Simulation summary

* C15 ZrFe2 [Fd-3m]: revPBE local spin moment on Zr 0.47 μ_B, local spin moment on Fe 2.00 μ_B [expt.: ordered moment 0.32 μB (for Zr, opposite to the moments of iron, at 4.2 K, by polarised neutron diffraction, on a single crystal), ordered moment 2.11 μB (single crystal, for Fe, 4.2 K, polarized and unpolarized neutron diffraction)]
* ZrAu2 [I4/mmm]: DFT-PBE local spin moment on Zr 0.08 μ_B
* C15 ZrZn2 [Fd-3m, #227]: vdW-DF3-opt2 local spin moment on Zr 0.48 μ_B
* hexagonal ZrCl3 [P6_3/mcm, #193]: rVV10 local spin moment on Zr 0.00 μ_B